Calculations on Mg incorporated on the Cu sublattice (Mg_Cu) in Cu₂GeS₂Se (space group Imm2) (1 in 10) with r²SCAN+rVV10 yield a ΔE_sub of -1.4 eV. Calculations on AlCuAu (space group Ama2) with LDA (remark: doubtful) yield an electronic DOS in a window of about ±0.4 eV centered on the Fermi energy of 0.247 states/eV per atom. Calculations on Co incorporated on the Ni sublattice (Co_Ni) in NiMg₂O₄ (space group Imma) (1 in 8) with r²SCAN+rVV10 yield a ΔE_sub of -0.4 eV. Calculations on the (010) surface of ZrRhAs (space group Pnma) (3.9 Å film) with MACE-MPA-0 (machine-learned potential) yield a surface energy per unit area of 1.6 J m⁻². Calculations on a neutral Ni vacancy (V_Ni) (next to 2 Mo and 10 Ni) in Ni₈Mo (space group I4/mmm) (27-atom cell) with r²SCAN yield a mean outward NN displacement Δr around the defect of -0.024 Å and a maximum host-atom displacement of 0.039 Å. With HSE03, we obtain for the (001) surface of FrCdI3 (space group C2/m) (12.2 Å film) an ionization potential of 6.5 eV. With r²SCAN+SOC, we obtain for the (110) surface of ZrPtIn (space group F-43m) (9.0 Å film) a work function of 4.0 eV. With r²SCAN, we obtain for Ni substituting for Co in V6RhCo (space group Pm-3) (1 in 4) a ΔE_sub of -0.1 eV. With HSE, we obtain for a (100) film of CoPt2Ni (about 9 Å thick ({110} on the underlying tetragonal axes), with Pd for the outermost Pt) an electronic DOS in a window of about ±0.2 eV centered on the Fermi energy of 0.245 states/eV per atom, a spin polarisation near the Fermi level of -18.95 % and a max. atomic spin moment ms of 2.527 μB. Calculations on a (101)-oriented slab of InAg₂Sr₂ (about 9 Å thick (on the ordered crystal's own axes), with Ba for the outermost Sr) with HISS yield a theoretical electronic band gap of 0.0 eV. Calculations on a (0001) film of MnAu3 (about 9 Å thick, with Pt for the outermost Au) with r²SCAN yield a work function of 5.1 eV. Calculations on a neutral Ta vacancy (4-fold site) in KTaO3 (space group C2/c) (40-atom cell, from the pure elements) with PET-OMat-S (machine-learned potential) yield an E_f of 10.6 eV. Calculations on neutral Sb on the In site (Sb_In) (next to 3 P and 1 Sb) in ordered InP₀.₄As₀.₄Sb₀.₂ (space group Cm) (30-atom cell, from the pure elements) with r²SCAN yield an E_f of 2.0 eV. With HSE, we obtain for neutral In on the Pt site (In_Pt) (site 2 of 4) in InPt₉Ti₂ (space group P4/mmm) (24-atom cell) an electronic DOS in a window of about ±0.4 eV centered on the Fermi energy of 0.352 states/eV per atom. With HSE, we obtain for Zn substituting for As (next to 4 Y and 2 Zr) in Y3ZrAs4 (space group Cmmm) (1 in 16) (remark: doubtful: the average over energy may be far from the value at the Fermi level itself, and can even change the other way) an electronic DOS in a window of about ±0.4 eV centered on the Fermi energy of 0.219 states/eV per atom. With HSE, we obtain for a (010)-oriented slab of TiSiO₄ (about 9 Å thick (on the ordered crystal's own axes)) a theoretical electronic band gap of 4.0 eV. Calculations on Co₃Fe₂Mn₃ (space group Pmm2) with GGA-PBEsol (remark: doubtful) yield a mean atomic volume of 10 Å3/atom. Calculations on the W₃Nb₅(110) surface (space group P4/mmm) (11.4 Å film) with rev-vdW-DF2 yield an electronic DOS in a window of about ±0.2 eV centered on the Fermi energy of 0.989 states/eV per atom. With HISS, we obtain for the (010) surface of Ca2ScOsO6 (space group P21/c) (5.6 Å film) (remark: not the ground state; doubtful: it includes the strain energy of another functional's geometry) a surface energy per unit area of 1.6 J m⁻². Calculations on Bi₅La₃Mg (space group P6₃/mcm) with HSE yield an electronic DOS in a window of about ±0.4 eV centered on the Fermi energy of 0.493 states/eV per atom. Calculations on Al₂CaO₄ (space group P2₁/m) with GGA-PBEsol (remark: doubtful) yield a hole effective mass (harmonic mean over directions) of 1.143 m0. With GGA-PBEsol, we obtain for P substituting for Sb in FrMnSb (space group P4/nmm) (1 in 8) a net spin magnetic moment per cell of 0.000 μB and a max. atomic spin moment ms of 3.822 μB. With SevenNet-l3i5 (machine-learned potential), we obtain for Au₃AgTa₆ (space group Amm2) a mean atomic volume of 18 Å3/atom. With vdW-DF-C09, we obtain for N incorporated on the O sublattice (N_O) (site 1 of 3) in SiO₂ (space group I4₁/amd) (6.25% N) a net spin magnetic moment per cell of 1 μB and a max. atomic spin moment ms of 0.698 μB. Experimentally, IrCaO3 (Cmcm) has a = 3.135, b = 9.877, c = 7.296 Å (100 K, diffraction, on the paper's own axes). With r²SCAN, we obtain for post-perovskite IrCaO₃ a unit-cell edge length a of 3.175 Å, a b lattice parameter of 9.759 Å and a cell parameter along the c axis of 7.268 Å. With SOGGA, we obtain for the (100) surface of In2AlSb3 (space group Pmmn) (12.5 Å film) an electronic DOS in a window of about ±0.2 eV centered on the Fermi energy of 0.369 states/eV per atom. Calculations on a neutral Cd vacancy (site 2 of 3) in CdS (space group R3m) (24-atom cell) with PBEsol+SOC (remark: doubtful: the moment doesn't fit the electron count, so bands are partly filled on this k-mesh) yield a net spin magnetic moment per cell of 1.485 μB, a max. atomic spin moment ms of 0.230 μB and a max. abs. orbital moment on a single atom of 0.003 μB. Calculations on Sn incorporated on the Al sublattice (Sn_Al) in AlCu₂Hf (space group P6₃/mmc) (1 in 8) with r²SCAN+SOC yield an electronic DOS in a window of about ±0.4 eV centered on the Fermi energy of 0.323 states/eV per atom. Calculations on the NiCo₂TiSi₂(010) surface (space group P2₁/m) (7.3 Å film) with LDA (remark: doubtful: it includes the strain energy of another functional's geometry) yield a surface energy per unit area of 2.7 J m⁻². With r²SCAN, we obtain for Re incorporated on the Hg sublattice (Re_Hg) in stannite HgCu₂SiTe₄ (space group I-42m) (1 in 5) (remark: doubtful) a net spin magnetic moment per cell of 0.500 μB and a max. atomic spin moment ms of 0.224 μB. Calculations on Ba2BiSbO6 (space group C2/m) with HSE yield an energy at which optical absorption first reaches 10 per micrometre of 3.942 eV, a reflectance at 589 nm of 14.26 %, a RI at 589 nm of 2.213, an extinction coefficient κ (λ = 589 nm) of 0.000, a RI at 193 nm of 2.044 and an extinction coefficient κ (λ = 193 nm) of 0.827. Calculations on Ir incorporated on the Pt sublattice (Ir_Pt) in PtSi₂ (space group Pnnm) (1 in 8) with r²SCAN yield an electronic DOS in a window of about ±0.4 eV centered on the Fermi energy of 0.313 states/eV per atom.